* InAl3N4 (P3m1), at 4 GPa: PBE+D4 directionally averaged hole effective mass (harmonic mean) 0.723 m₀
* Zn2ScAl3O8 (Cm): r²SCAN+rVV10 (remark: doubtful) directionally averaged hole effective mass (harmonic mean) 2.126 m₀
* calcium sulfate (Pmn2_1, no. 31): DFT (PBEsol) directionally averaged hole effective mass (harmonic mean) 3.558 m₀
* fluorite hafnia: r2SCAN meta-GGA directionally averaged hole effective mass (harmonic mean) 0.710 m₀, G_H 124.7 GPa, Hill-averaged Young's modulus 325.4 GPa, c11 611.1 GPa, c12 111.4 GPa [experiment: HfO2 (P21/c): shear modulus 109.2 GPa (powder, sonic resonance at room temperature), Young's modulus 283.6 GPa (powder, sonic resonance at room temperature)]